DFT results

## BaO (space group P6_3/mmc)
vdW-DF2 results
remark: without LO-TO splitting
highest Γ-point phonon frequency: 270 cm-1
measured: BaO (Fm-3m): highest zone-centre phonon = 146 cm⁻¹ (infrared TO mode)

## ordered Cd2Si0.5Ge0.5O4 (space group F-43m)
MACE-MPA-0 (machine-learned potential) results
remark: without LO-TO splitting
highest Γ-point phonon frequency: 734 cm-1

## ScGe2BiSe5 (space group P3m1)
rVV10 results
remark: without LO-TO splitting
highest Γ-point phonon frequency: 255 cm-1

## Lu2C3N6 (space group R-3c), -0.8% uniaxial strain along [1-100]
DFT (r2SCAN) results
remark: without LO-TO splitting
highest Γ-point phonon frequency: 2277 cm-1
measured: unstrained Lu2C3N6 (R-3c): highest zone-centre phonon = 2080 cm⁻¹ (infrared)

## EuPtAgGe2 (space group I-4m2)
hybrid DFT (HSE06) results
remark: not the ground state; without LO-TO splitting
highest Γ-point phonon frequency: 219 cm-1

## Ga7NSb6 (space group I-4m2), on the lattice of Ga7NAs6
DFT (PBEsol) results
remark: without LO-TO splitting
highest Γ-point phonon frequency: 402 cm-1

## Hf2RuCu (space group Fm-3m)
DFT (PBEsol) results
remark: without LO-TO splitting
highest Γ-point phonon frequency: 163 cm-1

## InCdBiCl6 (space group P312)
DFT (PBEsol) results
remark: without LO-TO splitting
highest Γ-point phonon frequency: 242 cm-1

## Ta2PtPd (space group Cmmm), +0.5% biaxial strain in the (001) plane
hybrid DFT (HSE06) results
remark: without LO-TO splitting
highest Γ-point phonon frequency: 204 cm-1

## TiSnTaSe6 (space group P3m1), +1% biaxial strain in the (10-10) plane
r2SCAN+D3(BJ) results
remark: without LO-TO splitting
highest Γ-point phonon frequency: 297 cm-1

## Ge2Si3C3 (space group Pm)
DFT (r2SCAN) results
remark: without LO-TO splitting
highest Γ-point phonon frequency: 883 cm-1

## ordered Ga0.25Sc0.25In0.5N (space group Cm), +1% biaxial strain in the (100) plane
hybrid DFT (HSE06) results
remark: without LO-TO splitting
highest Γ-point phonon frequency: 622 cm-1

## SrRhAl6 (space group P4/mmm)
PET-MAD-S 1.6 (machine-learned potential) results
remark: without LO-TO splitting
highest Γ-point phonon frequency: 394 cm-1

## ordered CdSe0.5Te0.5 (space group P3m1)
MACE-MPA-0 (machine-learned potential) results
remark: without LO-TO splitting
highest Γ-point phonon frequency: 172 cm-1

## Mg6AlGa (space group P4/mmm)
PET-OMat-S (machine-learned potential) results
remark: without LO-TO splitting
highest Γ-point phonon frequency: 256 cm-1

## Fr2KH3 (space group I4/mmm)
PET-MAD-S 1.6 (machine-learned potential) results
remark: without LO-TO splitting
highest Γ-point phonon frequency: 617 cm-1

## V2AlC MAX phase (space group P63/mmc), +1.5% uniaxial strain along [1-100]
DFT (PBEsol) results
remark: without LO-TO splitting
highest Γ-point phonon frequency: 724 cm-1

## Co3Ag2Cu (space group C2/m)
PET-OMat-S (machine-learned potential) results
remark: without LO-TO splitting
highest Γ-point phonon frequency: 237 cm-1

## W3Rh5 (space group Amm2)
PET-MAD-S 1.6 (machine-learned potential) results
remark: without LO-TO splitting
highest Γ-point phonon frequency: 244 cm-1

## Sc3Ag2Zn (space group P4/mmm), on the lattice of Sc3Cu2Zn
DFT (PBEsol) results
remark: without LO-TO splitting
highest Γ-point phonon frequency: 247 cm-1

## FePd7 (space group Fm-3m)
MACE-MPA-0 (machine-learned potential) results
remark: without LO-TO splitting
highest Γ-point phonon frequency: 232 cm-1

## GaSeCl (space group P2_1/m)
r2SCAN+D3(BJ) results
remark: without LO-TO splitting
highest Γ-point phonon frequency: 425 cm-1

## cadmoselite (CdSe), at 4 GPa
DFT (PBEsol) results
remark: without LO-TO splitting
highest Γ-point phonon frequency: 207 cm-1

## ordered Mg1.5Zn0.5Au (space group P4/mmm)
PET-OMAD-S (machine-learned potential) results
remark: without LO-TO splitting
highest Γ-point phonon frequency: 277 cm-1

## Al6P2AsSb3 (space group P3m1), -3% biaxial strain in the (11-20) plane
DFT (PBEsol) results
remark: without LO-TO splitting
highest Γ-point phonon frequency: 438 cm-1

## LiMgLaPd2 (space group I-4m2), +0.8% uniaxial strain along [100]
hybrid DFT (HSE06) results
remark: without LO-TO splitting
highest Γ-point phonon frequency: 369 cm-1

## RuRhZnSn (space group F-43m)
hybrid DFT (HSE06) results
remark: doubtful: differences from other cells or methods may come from unequal k-meshes, smearings or other settings; without LO-TO splitting
highest Γ-point phonon frequency: 211 cm-1

## NbVW (space group P-3m1), +1.8% shear strain between [0001] and [1-100]
DFT (PBEsol) results
remark: without LO-TO splitting
highest Γ-point phonon frequency: 274 cm-1

## VCu (space group P4/nmm), at 16 GPa
CHGNet 0.3.0 (machine-learned potential) results
remark: without LO-TO splitting
highest Γ-point phonon frequency: 308 cm-1

## TaV2 Laves phase (space group Fd-3m), +1.6% biaxial strain in the (111) plane, other dimensions held
DFT (PBEsol) results
remark: without LO-TO splitting
highest Γ-point phonon frequency: 350 cm-1

## Pb2TeBr2 (space group R-3m)
vdW-DF3-opt2 results
remark: without LO-TO splitting
highest Γ-point phonon frequency: 129 cm-1

## CsKZrF6 (space group P312)
DFT (PBEsol) results
remark: without LO-TO splitting
highest Γ-point phonon frequency: 559 cm-1